DFT results

Ga2Al3N5 [No. 44] by DFT-PBEsol -> calculated minimum direct energy gap 3.020 eV; vs experiment: Al0.6Ga0.4N (alloy, wurtzite, P63mc): band gap = 4.72 eV (film, 295 K, optical transmission)
CsAlSe2 [No. 15], using the CsGaSe2 cell parameters by DFT (LDA) -> calculated minimum direct energy gap 2.471 eV
fluorine [No. 64] by B3LYP -> calculated minimum direct energy gap 6.600 eV
BaCaAg2As2 [P-3m1], -1.5% uniaxial strain along [11-20] by DFT-HSE06 -> calculated minimum direct energy gap 0.494 eV, E(ε) − E(0) 2.166 meV atom⁻¹, uniaxial stress σ (positive in tension) -1.520 GPa